DFT results

* cesium copper sulfide (CsCuS6) (P-1, #2), on the r2SCAN+rVV10 structure: r2SCANh theoretical band gap 1.68 eV; vs experiment: band gap 2.2 eV
* lead bismuth sulfide (Pb3Bi2S6) (Cmcm, #63): HSE06, corrected for spin-orbit coupling (remark: it relaxed far from the starting structure) theoretical band gap 0.49 eV
* KV2O4(IO3)3 (Ima2, #46), on the r2SCAN structure: HSE06 theoretical band gap 2.80 eV
* orthorhombic Ca2Ge, on the r2SCAN structure: DD-RSH-CAM with spin-orbit coupling theoretical band gap 0.68 eV
* barium titanium oxide (BaTi5O11) (P21/c, #14): PBE0 theoretical band gap 5.13 eV
* zinc oxide (ZnO), on the r2SCAN structure: LC-ωPBE theoretical band gap 7.74 eV; vs experiment: band gap 3.3 eV (hexagonal)
* galena (PbS), on the r2SCAN+rVV10 structure: DD-RSH-CAM (remark: without spin–orbit coupling, which may invert its bands) theoretical band gap 0.57 eV; vs experiment: band gap 0.4 eV (galena)
* LaOBr (P4/nmm, #129): revPBE (remark: it relaxed far from the starting structure) theoretical band gap 4.06 eV; vs experiment: band gap 5.35 eV (powder, diffuse reflectance)
* ThOS (P4/nmm, #129), on the r2SCAN structure: CAM-B3LYP theoretical band gap 4.96 eV; vs experiment: optical gap 2.22 eV (at an unstated temperature, by optical absorption, on a single crystal)
* bixbyite In2O3: PBE0 theoretical band gap 3.33 eV; vs experiment: band gap 2.8 eV (indirect)
* beta-Ag2Te (P21/c, #14): r2SCAN+rVV10, corrected for spin-orbit coupling theoretical band gap 0.00 eV; vs experiment: band gap 0.06 eV (bulk)
* antifluorite Rb2S (Fm-3m, #225): r2SCANh theoretical band gap 2.92 eV